Simulation summary

rev-vdW-DF2 run on rhombohedral GaInO3 in R3m, No. 160 finished: volume = 12.6 Å³/atom [experiment: GaInO3 (P63/mmc): volume 11.42 Å³/atom (diffraction)]
SevenNet-0 (machine-learned potential) run on cubic CaSnS3 in Pm-3m, No. 221, at 12 GPa finished: bulk modulus = 111 GPa